YbMg₂Bi₂ (space group P3̄m1), V(Mg)⁰ defect, -1.2% biaxial strain in the (0001) plane, 30-atom supercell by DFT (PBE) (remark: doubtful; 4f moments left out) => total magnetization of the cell 0.317 μB, maximum local spin moment 0.041 μB
K₂MnV₂O₇ (space group P4̄2₁m) by DFT (PBE) => maximum local spin moment 4.634 μB
Be₄Te₃Se (space group P4̄3m) by DFT (PBEsol) => static dielectric constant ε_0 8.6
Ti₃Cu₂Al(010) (space group Pmmn), film thickness 8.3 Å by r2SCAN meta-GGA => calculated energy band gap 0.00 eV
MoSiC₂ (space group P6₃mc), C(Si)⁰ defect, 32-atom simulation cell, with respect to the elemental phases by DFT (PBEsol) (remark: doubtful: it includes the strain energy of another functional's geometry) => defect formation enthalpy ΔH_f 3.78 eV
rock-salt zirconium nitride, Hᵢ⁰ defect, Zr-rich environment, 32 atoms per supercell by DFT (PBE) => defect formation enthalpy ΔH_f 1.43 eV
CdSbSe₃ (space group C2/m), 2D slab, 2L by PBE+D3(BJ) (remark: doubtful: the cells may differ in a second way, such as a distortion that only some of them made, so their differences needn't come from the stated change) => cleaving energy 0.28 J/m^2
HgZnSeTe(112̄0) (space group P3m1), film thickness 10.8 Å by DFT (PBEsol) => calculated energy band gap 0.82 eV
3R-molybdenum disulfide, 2D slab, 3L by DFT-LDA (remark: doubtful) => ionisation energy 5.40 eV [lab value: MoS2 (2H monolayer, P63/mmc): ionisation energy 6.02 eV (monolayer, UPS)]
rock-salt cadmium sulfide(110) (space group Fm3̄m), film thickness 5.7 Å by DFT (PBEsol) => E_surf 0.83 J/m^2
SiO2 (space group P6322), Ga substituting for Si, 1 in 12 by DFT-LDA => total magnetization of the cell 1 μB, maximum local spin moment 0.098 μB
In4PSb3 (space group Pmm2) by PW91 (remark: doubtful: it includes the strain energy of another functional's geometry) => formation enthalpy -0.12 eV per atom
CaNiPI (space group R3m), 2D slab, 3L by DFT (PBE) => density of states within about 0.2 eV of the Fermi energy 0.798 states/eV per atom, electron spin polarization in an energy window around E_F 8.20 %, maximum local spin moment 0.313 μB
ThSiO4 (space group I41/amd) by TPSS => calculated minimum direct band gap 5.267 eV
CrAsBr (space group R3m), Si(As) defect (site 2 of 2), 6.25% Si substitution by optB88-vdW+U (remark: doubtful: the moment doesn't fit the electron count, so bands are partly filled on this k-mesh) => total magnetization of the cell 36.67 μB, maximum local spin moment 3.160 μB
CdO (cadmium oxide) (space group F4̄3m), (110) slab, film thickness 10.9 Å by PET-OMat-S (machine-learned potential) => E_surf 0.71 J/m^2 [lab value: CdO (Fm-3m): mean surface energy 0.5 J/m² (rough surface enthalpy from heat of dissolution of powder, heat of solution calorimetry)]